1. Hf2MoN3 (space group Immm): SG4 V/N 10.8 Å³ per atom
2. BaCaBeN2 (space group Cmcm, #63): DFT (r2SCAN) V/N 17.6 Å³ per atom
3. Zn3CdIn2P2N8 (space group P1, #1): HISS V/N 11.7 Å³ per atom
4. ordered AgBr0.2I0.8 (space group I4/mmm, #139), (110) biaxial strain, ε = -1%: r²SCAN+D4 V/N 27.1 Å³ per atom
5. Ga4Al3P3Sb4 (space group R3m): r²SCAN+D4 V/N 24.9 Å³ per atom
6. GeSe (space group I4/mmm, #139), at a pressure of 2 GPa: r²SCAN+rVV10 V/N 22.1 Å³ per atom; vs observed: GeSe (Pnma) at ambient pressure: volume = 22.91 Å³/atom (diffraction)
7. Li5HF4 (space group R-3m), +2% biaxial strain in the (0001) plane: PET-MAD-S 1.6 (machine-learned potential) V/N 8.3 Å³ per atom
8. ScGeO (space group P4/nmm): SevenNet-0 (machine-learned potential) (remark: doubtful: it relaxed to a cell whose proportions differ from the given one's by over 8%) V/N 13.1 Å³ per atom
9. BAl6P6As (space group R3m, #160): B3LYP V/N 20.1 Å³ per atom
10. La3YO (space group Pm-3m, #221), at a pressure of 0.5 GPa: HSE12s V/N 28.0 Å³ per atom
11. Ti2CAs (space group R3m, #160): mBEEF V/N 13.0 Å³ per atom
12. AlP (space group P4_2/mnm, #136): GFN1-xTB (tight binding) V/N 22.5 Å³ per atom